Computed values

| Formula | Symmetry | System | measured | Theory | Remark | Computed band gap [eV] |
|---|---|---|---|---|---|---|
| stannite-type CZGS | - | - | band gap = 2.25 eV (stannite, 300 K, direct) | HSE06 | - | 1.70 |
| In4AlPAs4 | Imm2 | +2% uniaxial strain along [100] | - | PBEsol | doubtful: the gap is so narrow that the bands may be crossed or inverted | 0.10 |
| Al5 Cu1 Ta2 | P4/mmm | - | - | HSE06 | - | 0.00 |
| Na2CdZn3AlGaS8 | P1 | - | - | DD-RSH-CAM | - | 4.31 |
| AuCuSb | F-43m | on the lattice of AuSnSb | - | HSE06 | - | 0.00 |
| stannous oxide | Pmn21 | applied [100]–[010] shear of +0.75% | unstrained SnO (P4/nmm): band gap = 0.7 eV | HLE16 | - | 2.22 |
| thortveitite-type Sc2Ge2O7 | C2/m | +1.5% biaxial strain in the (100) plane, other dimensions held | - | TPSS | - | 4.48 |
| Al1 B1 N2 | Pmc21 | +0.5% isotropic strain within the (001) plane | - | WC | - | 4.04 |
| Cl1 Cs1 F6 | R-3m | -2% [11-20] uniaxial strain | - | HISS | - | 5.18 |
| Be1 Se2 Zn1 | P-4m2 | +2% [001] uniaxial strain | - | B1WC | - | 3.28 |
| t-zirconium oxide | - | applied [100]–[001] shear of +4.5% | unstrained ZrO2 (tetragonal, P42/nmc): band gap = 5.8 eV | PBEsol0 | - | 6.41 |
| OsSi4Sb4 | P1 | - | - | vdW-DF2 | - | 0.40 |